{"formula": "Al2SiO5", "sg": "C2/c", "xc": "SevenNet-l3i5 (machine-learned potential)", "formation enthalpy [eV per atom]": -2.85, "experimental value": "Al2SiO5 (sillimanite, Pnma): formation enthalpy -2586.4 kJ/mol (298 K)"}
{"formula": "NbMn2", "sg": "P63/mmc", "case": "-0.5% uniaxial strain along [11-20]", "xc": "MACE-MPA-0 (machine-learned potential)", "strain-induced change in total energy [meV per atom]": 0.166, "longitudinal stress in uniaxial tension (+) or compression (−) [GPa]": -0.806}
{"formula": "TiAl intermetallic", "sg": "Cmcm", "case": "on the lattice of HfAl", "xc": "LDA", "theoretical band-gap energy [eV]": 0.00, "experimental value": "unstrained TiAl (P4/mmm): band gap 0 eV (metallic, no gap)"}
{"formula": "tungsten molybdenum chromium nitride (W2MoCrN4)", "sg": "P-3m1", "xc": "LDA", "remark": "doubtful", "bulk elastic modulus [GPa]": 412}
{"formula": "titanium tin sulfide (TiSnS4)", "sg": "I-4m2", "xc": "PBEsol", "volume [A^3/atom]": 23.6}
{"formula": "Ga3PAs2", "sg": "P3m1", "xc": "PBE", "elastic stiffness constant C33 [GPa]": 140.8, "elastic stiffness constant C44 [GPa]": 39.11, "Hill-averaged Poisson ratio": 0.227, "empirically estimated Vickers hardness [GPa]": 6.646, "longitudinal sound velocity v_l (polycrystalline) [km s⁻¹]": 5.126, "polycrystalline transverse sound velocity [km s⁻¹]": 3.045}
{"formula": "MgCd4O5", "sg": "Cm", "case": "+1% uniaxial strain along [010]", "xc": "PBEsol", "volume [A^3/atom]": 15.2}
{"formula": "TiWRuCu intermetallic", "sg": "P4mm", "xc": "PBE", "formation enthalpy [eV per atom]": -0.09}
{"formula": "ordered In0.5Ga0.5P", "sg": "P3m1", "xc": "PBEsol", "theoretical band-gap energy [eV]": 0.61, "experimental value": "In0.5Ga0.5P (alloy, F-43m): band gap 1.98 eV"}
{"formula": "barium yttrium manganese oxide (BaY2MnO5)", "sg": "Immm", "case": "-0.8% uniaxial strain along [100]", "xc": "PBEsol", "lattice parameter a [Å]": 3.727, "lattice constant b [Å]": 5.744, "c lattice constant [Å]": 11.46, "mass per unit volume [g/cc]": 6.095, "average nearest-neighbor distance [Å]": 2.206, "shortest Y–neighbor distance in the first coordination shell [Å]": 2.223}
{"formula": "Mn4Al11 intermetallic", "sg": "P-1", "case": "+3.6% biaxial strain in the (100) plane", "xc": "r2SCAN", "maximum atom-resolved spin moment [μ_B]": 2.844}
{"formula": "KBiF6", "sg": "P42/mcm", "xc": "PBEsol", "electron effective mass [m0]": 1.33}
{"formula": "zinc-blende Si0.5Ge0.5", "xc": "GW (G₀W₀@PBE)", "theoretical band-gap energy [eV]": 1.01, "experimental value": "Si0.5Ge0.5 (alloy, amorphous): optical gap 1.45 eV (film, hydrogenated a-Si,Ge:H, about 50 at.% Ge, glow discharge, Tauc plot)"}
{"formula": "tantalum tin platinum selenide (TaSnPt2Se8)", "sg": "P2/m", "xc": "PET-OMat-S (machine-learned potential)", "remark": "doubtful: it includes the strain energy of another functional's geometry", "formation enthalpy [eV per atom]": -0.40}
{"formula": "β-Co", "xc": "PBEsol", "density of states within about 0.2 eV of the Fermi energy [states/eV per atom]": 1.142, "average v_F [10⁵ m/s]": 3.742, "spin polarization around the Fermi energy [%]": -73.81, "Voigt–Reuss–Hill shear modulus [GPa]": 113.9, "Hill Young's modulus E_H [GPa]": 294.6, "elastic stiffness constant C11 [GPa]": 326.5, "experimental value": "Young's modulus 199.7 GPa (β (fcc), 298 K), C11 225 GPa (298 K); Co (P63/mmc): shear modulus 75 GPa"}
{"formula": "BaAlAsO3F2", "sg": "P-62c", "xc": "SevenNet-l3i5 (machine-learned potential)", "volume [A^3/atom]": 14.6}
{"formula": "yttrium aluminum oxide (Y3AlO6)", "sg": "R3", "case": "+0.8% biaxial strain in the (0001) plane", "xc": "PBEsol", "relative change in the (0001) interplanar spacing [%]": -0.843}
{"formula": "Ag2CoSn intermetallic", "sg": "Pm", "xc": "PBEsol", "mass per unit volume [g/cc]": 9.969, "average nearest-neighbor distance [Å]": 2.643, "lattice parameter a [Å]": 4.931, "lattice constant b [Å]": 4.575, "c lattice constant [Å]": 5.809, "β (conventional cell) [degrees]": 90.50}
{"formula": "indium oxide (In2O3)", "sg": "R-3", "xc": "PBEsol", "volume [A^3/atom]": 13.5, "experimental value": "In2O3 (R-3c): volume 12.61 Å³/atom (diffraction)"}
{"formula": "yttrium scandium aluminum oxide (Y2ScAlO6)", "sg": "P4/mmm", "xc": "r2SCAN", "remark": "doubtful: it includes the strain energy of another functional's geometry", "formation enthalpy [eV per atom]": -3.43}
{"formula": "GeSi7", "sg": "Cmm2", "case": "at 4.5 GPa", "xc": "GFN1-xTB (tight binding)", "remark": "without LO-TO splitting", "maximum zone-center phonon frequency (no LO-TO splitting) [1/cm]": 508}
{"formula": "ordered Sc0.5Al0.5N", "sg": "R-3m", "case": "at 12 GPa", "xc": "PET-OMAD-S (machine-learned potential)", "volume [A^3/atom]": 9.3}
{"formula": "Li2GeCrS6", "sg": "R3", "xc": "PBEsol", "theoretical band-gap energy [eV]": 0.00}
{"formula": "Cd2ZnSeTe2", "sg": "Imm2", "case": "+3% biaxial strain in the (100) plane", "xc": "LDA", "volume [A^3/atom]": 30.4}